Simulation summary

formula; space group; functional; remark; highest optical phonon frequency at Γ [cm-1]; lab value
SrRuAl2; Cmcm; MACE-MPA-0 (machine-learned potential); without LO-TO splitting; 313; -
phenanthrene (C14H10); -; PET-OMat-S+D3(BJ) (machine-learned potential); without LO-TO splitting; 3143; highest zone-centre phonon 3088 cm⁻¹ (295 K, Raman scattering)
Ga3Ti5; Cmmm; PET-OMAD-S (machine-learned potential); without LO-TO splitting; 287; -
In2NTi6; P4/mmm; PET-OMat-S (machine-learned potential); without LO-TO splitting; 576; -
HfZrSi2; P4/mmm; SevenNet-l3i5 (machine-learned potential); without LO-TO splitting; 373; -
Cr2W5; C2/m; MACE-MPA-0 (machine-learned potential); without LO-TO splitting; 283; -
ordered LaAs0.8P0.2; I4/mmm; PET-OMat-S (machine-learned potential); without LO-TO splitting; 225; -
L12 Pd3Au; Pm-3m; MACE-MPA-0 (machine-learned potential); without LO-TO splitting; 183; -
Ba3MgTa2Se9; P-3m1; PBEsol; without LO-TO splitting; 311; -
C28H12F4N4O2S2; P-1; PET-MAD-S 1.6+D3(BJ) (machine-learned potential); without LO-TO splitting; 3193; -
CoCu2Nb; P4/mmm; HSE06; without LO-TO splitting; 246; -
Ca2SbI; P3m1; LDA; without LO-TO splitting; 222; -